wurtzite gallium(III) nitride by optB86b-vdW -> bulk modulus 180 GPa [expt.: bulk modulus = 207 GPa (wurtzite, single crystal, X-ray diffraction)]
triuranium silicide (U<sub>3</sub>Si) (I4/mcm) by RPBE -> cell volume per atom 19.6 Å³ per atom [expt.: volume = 19.77 Å³/atom (diffraction)]
bismuthinite (Bi2S3) (Pnma) by LDA -> highest Γ-point phonon frequency including LO-TO splitting 291 cm-1
NaGe<sub>3</sub>P<sub>3</sub> (Pmc2<sub>1</sub>), on the r2SCAN structure by r2SCAN with independent particles and HSE06's gap, where absorption reaches 1 per μm (remark: by direct transitions alone, 0.41 eV above the indirect gap) -> calculated optical energy gap 2.21 eV [expt.: band gap = 2.06 eV (powder, diffuse reflectance)]
K3B6O10Cl (R3m) by r2SCAN+rVV10 -> cohesive energy (E<sub>c</sub>) 6.11 eV/atom
barite-type lead sulphate by HSE06+D3 (remark: D3 may have made this false) -> ε<sub>∞</sub> 3.34
Ag<sub>2</sub>KPS<sub>4</sub> (I-42m) by r2SCAN-L -> enthalpy of formation -0.57 eV/atom
jalpaite CuAg<sub>3</sub>S<sub>2</sub> by r²SCAN -> a-axis lattice constant 8.537 Å, c 12.064 Å [expt.: a = 8.637, c = 11.769 Å (powder XRD)]
TmZn (Pm-3m) by vdW-DF2 -> enthalpy of formation -0.36 eV/atom
mercuric telluride (HgTe) (F-43m), on the r2SCAN+rVV10 structure by RPA -> bulk modulus 44 GPa [expt.: bulk modulus = 43 GPa (zincblende)]
L10 IrNb by PBE -> elastic constant C<sub>33</sub> 440 GPa, elastic constant C<sub>44</sub> 133 GPa, elastic constant C<sub>66</sub> 49.1 GPa
PdCrO2 (R-3m) by LDA -> enthalpy of formation -1.57 eV/atom